Simulation summary

[DFT-PBEsol] NiTiSi (space group P6̄2m, hexagonal) (remark: doubtful): DOS within ~0.2 eV of E_F = 0.416 states/eV per atom
[DFT-PBEsol] Hf2TiSe6, sheet, +2% uniaxial strain in its plane, at right angles to a shortest lattice vector (remark: doubtful): DOS within ~0.2 eV of E_F = 0.103 states/eV per atom
[DFT-PBEsol] Zr₂HfMg (space group Pmm2, orthorhombic), P = 4 GPa: DOS within ~0.2 eV of E_F = 1.081 states/eV per atom
[revTPSS] AlCu₂Rh (space group P2/m, monoclinic), constrained to the NiCu₂Al lattice: DOS within ~0.2 eV of E_F = 0.379 states/eV per atom, ⟨v_F⟩ = 5.689 10⁵ m/s
[DFT-PBEsol] Al₂NiW (space group Fm3̄m, cubic): DOS within ~0.2 eV of E_F = 0.803 states/eV per atom, ⟨v_F⟩ = 4.026 10⁵ m/s
[DFT-PBE] Zn₂PdTi (space group P4/mmm, tetragonal), (100) biaxial strain, ε = +1.6%: DOS within ~0.2 eV of E_F = 0.826 states/eV per atom, ⟨v_F⟩ = 3.492 10⁵ m/s
[DFT-r2SCAN] TaSiC₂ (space group Pmm2, orthorhombic): DOS within ~0.2 eV of E_F = 0.324 states/eV per atom
[DFT (LDA)] B27 titanium monosilicide, under uniaxial strain of +1.5% in the [100] direction: DOS within ~0.2 eV of E_F = 0.312 states/eV per atom
[BLYP] Ni₂CoMn (space group Pmmm, orthorhombic), [010] axis strained by +1.5%, remaining dimensions unchanged: DOS within ~0.2 eV of E_F = 0.910 states/eV per atom, ⟨v_F⟩ = 2.751 10⁵ m/s, spin polarisation of the electronic states near the Fermi level = -27.25 %, largest single-site spin moment (m_max) = 3.232 Bohr magnetons
[DFT-PBEsol] PtSi (space group Fm-3m): DOS within ~0.2 eV of E_F = 0.432 states/eV per atom, ⟨v_F⟩ = 9.285 10⁵ m/s
[DFT-PBE] Cd2Zn (space group I4/mmm): DOS within ~0.2 eV of E_F = 0.356 states/eV per atom, ⟨v_F⟩ = 12.90 10⁵ m/s, G_VRH = 6.56 GPa, VRH-averaged elastic modulus E = 19.00 GPa, c11 = 71.68 GPa, c12 = 63.99 GPa
[revPBE] MgBNi₃ (space group Pm3̄m, cubic), constrained to the MgCNi₃ lattice: DOS within ~0.2 eV of E_F = 0.751 states/eV per atom, largest single-site spin moment (m_max) = 0.000 Bohr magnetons
[DFT-PBEsol] CoMnLi₂P₂ (space group P4̄m2, tetragonal): DOS within ~0.2 eV of E_F = 0.542 states/eV per atom
[DFT-PBEsol] tetragonal cesium superoxide: DOS within ~0.2 eV of E_F = 2.177 states/eV per atom, ⟨v_F⟩ = 1.025 10⁵ m/s
[WC] Co (space group Fm-3m), +1.5% uniaxial strain along [111], other dimensions held: DOS within ~0.2 eV of E_F = 1.135 states/eV per atom, ⟨v_F⟩ = 3.832 10⁵ m/s, spin polarisation of the electronic states near the Fermi level = -73.57 %, largest single-site spin moment (m_max) = 1.740 Bohr magnetons, ΔE vs. the undeformed cell = 2.932 meV per atom, uniaxial stress (tension positive) = 6.797 GPa [measured: Co (cubic close-packed (fcc), nanocrystalline, Fm-3m): ordered moment = 1.8 μB (film, 21.6 nm, for Co, 300 K, SQUID magnetometry)]
[DFT-PBE] NiPtGeSi (space group Pmn2₁, orthorhombic): DOS within ~0.2 eV of E_F = 0.307 states/eV per atom